Ti$_{2}$Si (#129) by PET-OMat-S (machine-learned potential) -> cell volume per atom 15.8 Å³ per atom
K$_{2}$Li$_{2}$HfSe$_{4}$ (#12) by GGA-PBEsol -> cell volume per atom 23.5 Å³ per atom
tetragonal perovskite strontium hafnate, (001) biaxial strain, ε = +1% by optB88-vdW -> cell volume per atom 13.9 Å³ per atom
SnMgSe$_{2}$ (#186) by rVV10 -> cell volume per atom 29.4 Å³ per atom
In$_{2}$Ga$_{2}$N$_{3}$As (#25) by HSE -> cell volume per atom 15.8 Å³ per atom
PbB$_{2}$GeO$_{6}$ (#148) by MACE-MPA-0 (machine-learned potential) -> cell volume per atom 11.4 Å³ per atom
TaNO (#109), (001) biaxial strain, ε = -1.5% by PET-OMAD-S (machine-learned potential) -> cell volume per atom 12.9 Å³ per atom; vs lab value: unstrained TaNO (P21/c): volume 10.66 Å³/atom (diffraction)
CsK$_{2}$Au$_{3}$ (#123) by GGA-PBEsol -> cell volume per atom 31.1 Å³ per atom